First-principles data

compound & space group & system & functional & volume [Å³/atom] & measured \\
\hline
trigonal SnZrTe₄ & P3̄m1 & - & r2SCAN+D3(BJ) & 31.9 & - \\
cubic Si₇C & P4̄3m & +3% uniaxial strain along [001] & Tersoff (force field) & 17.1 & - \\
trigonal AgCu₂F₃ & P3̄m1 & - & DFT (PBEsol) & 11.9 & - \\
Ga2Al2SbPAs2 & C2 & - & PET-OMat-S (machine-learned potential) & 24.4 & - \\
tetragonal CrMgK₂F₆ & I4/mmm & - & LDA+U & 12.9 & - \\
hexagonal Au₅Sr & P6/mmm & - & r2SCAN+D3(BJ) & 21.0 & volume 21.10 Å³/atom (diffraction) \\
monoclinic ordered ZnGa₀.₅Al₁.₅O₄ & Cm & - & DFT (PBE) & 10.4 & - \\
Cu3Al & P4/mmm & -4.5% uniaxial strain along [001] & PET-OMat-S (machine-learned potential) & 12.4 & - \\
GdIr3B3Si & P63/m & - & PBE+U & 13.0 & - \\
tetragonal BiCaK & P4/nmm & - & DFT-LDA & 37.4 & - \\
orthorhombic B₄N₃As & Imm2 & - & GFN1-xTB (tight binding) & 10.3 & - \\
cubic ordered Sn₀.₆₂₅Si₀.₃₇₅ & P4̄3m & - & SCAN & 28.8 & - \\
Sr2Hg4TlIn & R-3m & - & DFT (PBEsol) & 26.1 & - \\
trigonal ZrSi₃O₈ & P3 & at 1.5 GPa & rigid-ion Morse (force field) & 18.5 & - \\
orthorhombic B₃Sb₂As & Imm2 & -0.75% biaxial strain in the (001) plane & DFT-LDA & 15.8 & - \\
rhombohedral Zn₆MgSe₇ & R3m & - & PET-MAD-S 1.6+D3(BJ) (machine-learned potential) & 22.8 & - \\